First-principles data

r2SCAN+rVV10 gives C16H15CdClN2O2S (#2) a slope of Eg versus pressure of -109 meV/GPa, a calculated slope of Eg versus the natural logarithm of volume of 1.34 eV, a calculated logarithmic volume derivative of the minimum direct bandgap of 1.10 eV and a bulk modulus −V(∂P/∂V) of 12.3 GPa.

r2SCAN+rVV10 gives ordered Sr0.375Ca0.625Te (#166) a slope of Eg versus pressure of -67.7 meV/GPa, a calculated slope of Eg versus the natural logarithm of volume of 2.69 eV, a calculated logarithmic volume derivative of the minimum direct bandgap of 2.69 eV and a bulk modulus −V(∂P/∂V) of 39.7 GPa.

r2SCAN+rVV10 gives rutile-type calcium chloride a slope of Eg versus pressure of 2.6 meV/GPa, a calculated slope of Eg versus the natural logarithm of volume of -0.10 eV, a calculated logarithmic volume derivative of the minimum direct bandgap of -0.10 eV and a bulk modulus −V(∂P/∂V) of 37.4 GPa.

DFT-r2SCAN gives Ba2CaCrO6 (Fm-3m) a slope of Eg versus pressure of 7.3 meV/GPa, a calculated slope of Eg versus the natural logarithm of volume of -0.91 eV, a calculated logarithmic volume derivative of the minimum direct bandgap of -0.95 eV and a bulk modulus −V(∂P/∂V) of 126 GPa.

DFT-r2SCAN gives CaGa2S4 (Cccm) a slope of Eg versus pressure of -3.4 meV/GPa, a calculated slope of Eg versus the natural logarithm of volume of 0.14 eV, a calculated logarithmic volume derivative of the minimum direct bandgap of -0.59 eV and a bulk modulus −V(∂P/∂V) of 41.9 GPa.

DFT-r2SCAN gives NaAg2AsS4 (I-42m) a slope of Eg versus pressure of 31.5 meV/GPa, a calculated slope of Eg versus the natural logarithm of volume of -1.31 eV, a calculated logarithmic volume derivative of the minimum direct bandgap of -1.23 eV and a bulk modulus −V(∂P/∂V) of 41.4 GPa.

DFT-r2SCAN gives ordered Ba1.5Ca0.5Ge (#72) a slope of Eg versus pressure of -113 meV/GPa, a calculated slope of Eg versus the natural logarithm of volume of 2.30 eV, a calculated logarithmic volume derivative of the minimum direct bandgap of 2.30 eV and a bulk modulus −V(∂P/∂V) of 20.3 GPa.

r2SCAN+rVV10 gives K2AuP (#63) a slope of Eg versus pressure of -19.5 meV/GPa, a calculated slope of Eg versus the natural logarithm of volume of 0.51 eV, a calculated logarithmic volume derivative of the minimum direct bandgap of 0.51 eV and a bulk modulus −V(∂P/∂V) of 26.2 GPa.

DFT-r2SCAN gives cadmium thiogermanate (Cd4GeS6) (#9) a slope of Eg versus pressure of 26.0 meV/GPa, a calculated slope of Eg versus the natural logarithm of volume of -1.04 eV, a calculated logarithmic volume derivative of the minimum direct bandgap of -1.04 eV and a bulk modulus −V(∂P/∂V) of 40.2 GPa.

r2SCAN+rVV10 gives AuBrF6 (#4) a slope of Eg versus pressure of -63.5 meV/GPa, a calculated slope of Eg versus the natural logarithm of volume of 1.08 eV, a calculated logarithmic volume derivative of the minimum direct bandgap of 1.00 eV and a bulk modulus −V(∂P/∂V) of 17.1 GPa.

In the lab, LaFeO3 (Pnma) shows a bulk modulus of 172 GPa (high-pressure diffraction). r2SCAN+U predicts that orthorhombic LaFeO3 (Pnma) has a slope of Eg versus pressure of 0.2 meV/GPa, a calculated slope of Eg versus the natural logarithm of volume of -0.03 eV, a calculated logarithmic volume derivative of the minimum direct bandgap of -0.05 eV, a logarithmic derivative of the magnetic moment with respect to volume of 0.12 and a bulk modulus −V(∂P/∂V) of 175 GPa.

DFT-r2SCAN gives RuGa3 (P42/mnm) a slope of Eg versus pressure of -11.5 meV/GPa, a calculated slope of Eg versus the natural logarithm of volume of 1.40 eV, a calculated logarithmic volume derivative of the minimum direct bandgap of -0.49 eV and a bulk modulus −V(∂P/∂V) of 121 GPa.

r2SCAN+rVV10 predicts that niobium triiodide (NbI3) (#12) has a slope of Eg versus pressure of -53.6 meV/GPa, a calculated slope of Eg versus the natural logarithm of volume of 0.72 eV, a calculated logarithmic volume derivative of the minimum direct bandgap of 0.72 eV, a logarithmic derivative of the magnetic moment with respect to volume of 0.38 and a bulk modulus −V(∂P/∂V) of 13.4 GPa.

DFT-r2SCAN predicts that BaAl4O7 (#62) has a slope of Eg versus pressure of 74.5 meV/GPa, a calculated slope of Eg versus the natural logarithm of volume of -2.88 eV, a calculated logarithmic volume derivative of the minimum direct bandgap of -5.29 eV and a bulk modulus −V(∂P/∂V) of 38.7 GPa.

r2SCAN+rVV10 gives cadmium diarsenide (CdAs2) (#14) a slope of Eg versus pressure of 42.4 meV/GPa, a calculated slope of Eg versus the natural logarithm of volume of -2.11 eV, a calculated logarithmic volume derivative of the minimum direct bandgap of -2.11 eV and a bulk modulus −V(∂P/∂V) of 49.7 GPa.

DFT-r2SCAN predicts that MgRhF6 (#149) has a slope of Eg versus pressure of -0.8 meV/GPa, a calculated slope of Eg versus the natural logarithm of volume of 0.06 eV, a calculated logarithmic volume derivative of the minimum direct bandgap of 0.13 eV, a logarithmic derivative of the magnetic moment with respect to volume of 0.07 and a bulk modulus −V(∂P/∂V) of 70.0 GPa.